DFT results

When DyAsTe (space group Pnma) is calculated with r2SCAN, the G-modulus is 47 GPa and the Young's modulus (Y) is 116 GPa.
When monoclinic AlNbO4 (space group C2/m) is calculated with r²SCAN+rVV10, the net magnetic moment μ is 0.00 μB per atom.
We ran r2SCAN on Ir7Sn (space group Fm-3m) and found that its average volume per atom is 14.8 A^3/atom.
When Zn8TeSe7 (space group F-43m) is calculated with HSE06, the enthalpy of formation is -0.83 eV per atom.
When the (40-1) surface of Li2SrI4 (space group C2/m) is calculated with r²SCAN+rVV10, the surface energy is 0.22 J/m2.
We ran revTPSS on Heusler Fe2MnAl and found that its net magnetic moment μ is 0.00 μB per atom. As measured, it has a saturation moment per atom of 0.395 μB (magnetization).
When Na in an interstitial position in BaSr3Ti4O12 (space group I4mm) is calculated with the study of a defect (r²SCAN, against HSE06's band edges), the defect formation energy at mid-gap under the most favorable growth conditions is 1.36 eV and the formation energy of the interstitial with the Fermi level at midgap, referenced to the pure element is 1.36 eV.
We ran r2SCAN on Ni2TiGe (space group Fm-3m) and found that its crystallographic density Dx is 7.98 g/cc, its E_hull (compound itself excluded from the hull) is 91 meV/atom, its cohesive energy is 4.97 eV per atom and its electronic density of states at the Fermi level N(EF) is 0.53 per eV per atom.